DFT results

compound & symmetry & system & measured & functional & remark & result \\
\hline
AgCu2Al & R3m & at 4.5 GPa & - & PET-OMAD-S (machine-learned potential) & - & volume per atom 13.0 Å3/atom \\
Mn-Ir-Cu compound Mn$_2$IrCu & Pmmm & - & - & GGA-PBE & - & lattice parameter a 2.724 Å; unit-cell edge length b 3.667 Å; cell parameter along the c axis 5.250 Å; crystallographic density D$_x$ 11.57 g/cm3; mean nearest-neighbour distance 2.601 Å; shortest center-to-vertex distance in the Mn coordination polyhedron 2.578 Å \\
CaSe$_6$Sn$_2$Sr & P4/mmm, tetragonal & - & - & GGA-PBEsol & - & DOS near E$_F$ (about ±0.2 eV) 0.456 states/eV per atom; relative energy vs. the Imm2 polymorph 222.4 meV per atom \\
ordered Hf$_{0.25}$Ti$_{0.75}$O$_2$ & C222, orthorhombic & (100) in-plane biaxial strain of +3% & - & HSEsol & - & theoretical band gap E$_g$ 3.72 eV \\
sulvanite Cu$_3$NbS$_4$ & - & - & - & AM05+U & - & hole effective mass (harmonic mean over directions) 0.767 m0 \\
wurtzite CuI & P6$_3$mc, hexagonal & - & CuI (marshite, F-43m): formation enthalpy = -67.8 kJ/mol (298 K) & GGA-PBEsol & - & formation energy per atom -0.29 eV/atom \\
HfN$_6$Nb$_2$Ta$_3$ & P3m1, trigonal & - & - & MACE-MPA-0 (machine-learned potential) & without LO-TO splitting & ω$_{max}$(Γ) 480 cm⁻¹ \\
wurtzite GaSb & P63mc & -1.5% uniaxial strain along [0001], other dimensions held & unstrained GaSb (zinc blende, F-43m): highest zone-centre phonon = 225.6 cm⁻¹ (Raman scattering) & MACE-MPA-0+D3(BJ) (machine-learned potential) & without LO-TO splitting & ω$_{max}$(Γ) 220 cm⁻¹ \\
In3GaTe4 & I422 & - & - & r²SCAN & - & formation energy per atom -0.32 eV/atom \\
AlB2-type Ni$_2$Th & - & - & - & rVV10 & - & formation energy per atom -0.46 eV/atom \\
AlCNbTi & P$\bar{6}$m2, hexagonal & biaxially strained by +1% in the (0001) plane, cell otherwise fixed & - & optB88-vdW & - & DOS near E$_F$ (about ±0.2 eV) 0.367 states/eV per atom; strain energy 3.382 meV per atom; average in-plane normal stress (+ tensile, − compressive) 3.750 GPa \\
CGe$_4$HfSi$_4$ & R3m, rhombohedral & - & - & GGA-PBEsol & - & DOS near E$_F$ (about ±0.2 eV) 0.426 states/eV per atom \\